w-boron nitride (space group P6_3mc, hexagonal) (biaxially strained by -2% in the (10-10) plane) was studied in GGA-PBE, where its V/N equals 6 Å3/atom. Experimentally, unstrained BN (F-43m) has a volume of 5.91 Å³/atom (diffraction). Within WC, SrTiO3 (strontium titanate) (space group R3m, rhombohedral) is found to have a V/N of 12 Å3/atom. Measurements on SrTiO3 (Pm-3m) find a volume of 11.85 Å³/atom (diffraction). Within GFN1-xTB (tight binding), wurtzite silicon carbide (biaxially strained by +0.5% in the (0001) plane) is found to have a V/N of 11 Å3/atom. As measured, unstrained SiC (P63mc) has a volume of 10.34 Å³/atom (diffraction). CoCuTe4 (cobalt copper telluride) (space group P2_1/c, monoclinic) was studied in PET-OMat-S (machine-learned potential), where its V/N equals 23 Å3/atom. ordered Ga0.75Al0.25N (space group Pm, monoclinic) (pressurized to 15 GPa) was studied in GGA-PBEsol, where its V/N equals 10 Å3/atom. Within GGA-PBE, HgGeO3 (space group R32, rhombohedral) is found to have a V/N of 12 Å3/atom. Within SevenNet-l3i5 (machine-learned potential), CdMnSeTe (space group Cm, monoclinic) (-0.75% uniaxial strain parallel to [100]) is found to have a V/N of 31 Å3/atom. ordered Sc0.6In0.4N (space group R-3m, rhombohedral) (biaxially strained by -1.2% in the (0001) plane) was studied in GGA-PBEsol, where its V/N equals 12 Å3/atom.